formula; space group; system; experiment; method; volume [Å³ per atom]
CoO₂H; P2₁/c; spin-restricted; CoO2H (P63/mmc): volume = 7.77 Å³/atom (diffraction); DFT (r2SCAN); 6.8
Pt₂Ni₃Th; P6/mmm; -; -; DFT (r2SCAN); 15.9
MnCdO₃; Pnma; -; -; r2SCAN+U; 10.3
LuOCl; P4/nmm; -; -; DFT (r2SCAN); 17.3